DFT results

formula & symmetry & method & energy of formation [eV/atom] & experimental value \\
\hline
C₇S₂V & P3, no. 143 & r²SCAN & -0.3 & - \\
BiFSn₂ & P1, no. 1 & r²SCAN+rVV10 & -0.8 & - \\
B₆Be₂O₁₁ & P-1, no. 2 & GGA-PBEsol & -2.5 & - \\
Bi₂NiSe₅Sr & P2₁/m, no. 11 & r²SCAN & -0.8 & - \\
MgMoO₆Pt & P6₃22, no. 182 & r²SCAN & -1.7 & - \\
Nb₃S₂Se₁₆TaV₂ & Pm, no. 6 & r²SCAN+rVV10 & -0.7 & - \\
potassium ferrite & P2₁2₁2₁, no. 19 & r²SCAN+U & -1.8 & KFeO2 (Pbca): formation enthalpy = -691 kJ/mol (298 K, thermochemical tables) \\
BaMnTaN3 & P21 & r²SCAN & -1.1 & - \\